DFT results

formula  symmetry  system  method  remark  result  measured
ordered Zr0.625Ti0.375N  P2/m  Zr_Ti^{0} center (site 2 of 3), 32-atom supercell, elemental reference states  MACE-MPA-0 (machine-learned potential)  -  ΔE_f 0.08 eV  -
Ti2V4Pd3  Fmm2  -  DFT (r2SCAN)  -  formation energy from the elements -0.15 eV per atom  -
Fe (iron)  P6/mmm  (11-20)-oriented surface, thickness t = 7.6 Å  DFT (PBEsol)  doubtful  density of states within about 0.2 eV of the Fermi energy 1.460 states/eV per atom; degree of spin polarisation around E_F -10.26 %; maximum atom-resolved spin moment 2.011 Bohr magnetons  -
Zr-Ir-Pt compound ZrIrPt2  P4/mmm  Nb_Zr center, substitution level 1/8  DFT (PBEsol)  -  density of states within about 0.4 eV of the Fermi energy 0.499 states/eV per atom  -
Ba2ScAsO6  Fm-3m  F substituting for O, 1 in 24  hybrid DFT (HSE06)  -  substitutional energy -0.12 eV  -
Ag-Sn compound AgSn  I4/m  (110)-oriented surface, thickness t = 15.0 Å  DFT (LDA)  -  workfunction 4.32 eV  -
Ag2CdGeSeTe3 (010)  Cm  thickness t = 13.3 Å  DFT (PBEsol)  -  surface energy σ 0.40 J m⁻²  -
stannite CZGSe  -  Ru_Cu center, substitution level 1/8  PET-OMat-S (machine-learned potential)  -  substitutional energy 1.95 eV  -
Fe-Ni compound Fe5Ni4  I4/mmm  -  PBEsol+DMFT  -  maximum PM-phase persistent d-shell moment 2.097 Bohr magnetons; largest instantaneous d-shell moment m_inst 2.526 Bohr magnetons  -
La4Pt  I4/m  neutral H interstitial, 25-atom cell, from the pure elements  DFT (r2SCAN)  -  ΔE_f -0.83 eV  -
potassium thallium chloride KTlCl4  I41/a  (001)-oriented surface, thickness t = 11.3 Å  PBEsol+D3(BJ)  -  ionization potential 7.51 eV  -
rubidium palladium hydride Rb2PdH2  I4/mmm  (001)-oriented surface, thickness t = 19.0 Å  DFT (LDA)  -  ionization potential 2.23 eV  -
ordered In0.5Ga0.5AlO3 (001)  C2/c  thickness t = 10.4 Å  r2SCAN+D3(BJ)  -  ionization potential 7.20 eV  -
Ta2TiSiC4  P3m1  W_Ta center (site 1 of 2), substitution level 1/8  DFT (r2SCAN)  -  substitutional energy 1.32 eV  -
gadolinium iridium silicide GdIr2Si2  I4/mmm  As_Si center, substitution level 1/10  DFT (PBEsol)  not the ground state  density of states within about 0.4 eV of the Fermi energy 0.404 states/eV per atom; degree of spin polarisation around E_F -14.00 %; total spin magnetic moment of the cell 35.2 Bohr magnetons; maximum atom-resolved spin moment 6.980 Bohr magnetons  -
MgCd3Se4  P-43m  P substituting for Se, 1 in 16  DFT (r2SCAN)  -  calculated maximum gap around the Fermi energy 1.472 eV; calculated electronic gap between occupied and empty levels 0.000 eV  -
Sc-Pt-Ga compound ScPtGa  P31m  Cd_Ga center, substitution level 1/9  DFT (PBEsol)  -  density of states within about 0.4 eV of the Fermi energy 0.581 states/eV per atom  -
Hg-Tl compound HgTl  Pm-3m  (110)-oriented surface, thickness t = 8.0 Å  DFT (r2SCAN)  -  surface energy σ 0.29 J m⁻²  -
Y-Au-Al compound Y5Au4Al  P4/mmm  (110)-oriented surface, thickness t = 5.0 Å  DFT (LDA)  -  workfunction 2.95 eV  -
NiBi  Cmcm  (100) surface, 7.4 Å film  DFT (PBEsol)  -  calculated energy band gap 0.00 eV  bulk NiBi (B8_1, P63/mmc): band gap = 0 eV (a metal, no gap)
niobium tungsten boride NbW2B6  R-3m  -  PET-OMAD-S (machine-learned potential)  -  G_H 160.9 GPa; VRH Young's modulus 406.1 GPa; maximum zone-centre vibrational frequency of the computational cell 880.9 1/cm; alloy formation enthalpy from the P6/mmm parent compounds NbB2 and WB2 -8.151 meV atom⁻¹; Poisson's ratio from the Hill-averaged bulk and shear moduli 0.262; polycrystalline longitudinal sound velocity 6.736 km/s  -
KNaTeBr6  P312  Na_i^{0} center, 27-atom supercell, elemental reference states  r2SCAN+D3(BJ)  -  ΔE_f -1.82 eV  -
foordite (tin niobate)  -  (001)-oriented surface, thickness t = 5.6 Å  HSE03  doubtful: the cells may differ in a second way, such as a distortion that only some of them made, so their differences needn't come from the stated change  calculated energy band gap 3.92 eV  bulk SnNb2O6 (C2/c): optical gap = 2.33 eV (roughly, with about 2.45 eV in most powders from a flux, at an unstated temperature, by diffuse reflectance)
Pt2B  Fddd  neutral Pt interstitial, 24-atom cell, B-rich  DFT (PBEsol)  -  ΔE_f 3.02 eV  -
Ni7GaP2  I4/mmm  (100) surface, 7.2 Å film  optPBE-vdW  -  density of states within about 0.2 eV of the Fermi energy 0.643 states/eV per atom  -
sodium thallium chromium chloride NaTl2CrCl6  P-3m1  -  HSE12s  -  calculated energy band gap 4.19 eV  -
iron arsenide Fe3As  P63/mmc  (10-10)-oriented surface, thickness t = 4.3 Å  DFT (LDA)  -  net magnetization 1.59 μ_B/atom  -
cubic BaNbO3  -  -  MS-PBEl  doubtful  density of states within about 0.4 eV of the Fermi energy 0.287 states/eV per atom  -
Ba-Pt-Zn compound BaPtZn  P63/mmc  -  optB88-vdW  -  density of states within about 0.2 eV of the Fermi energy 0.444 states/eV per atom  -
Ba-Pd-Sn compound Ba2PdSn6  P-3m1  (10-10)-oriented surface, thickness t = 11.9 Å  DFT (PBEsol)  -  workfunction 2.97 eV  -
CsTaAs2O8  C2/m  -  r2SCAN+rVV10  -  calculated energy band gap 3.48 eV  -
Co-In compound CoIn  P6/mmm  (10-10)-oriented surface, thickness t = 10.4 Å  r2SCAN+rVV10  -  density of states within about 0.2 eV of the Fermi energy 0.435 states/eV per atom; maximum atom-resolved spin moment 1.864 Bohr magnetons  -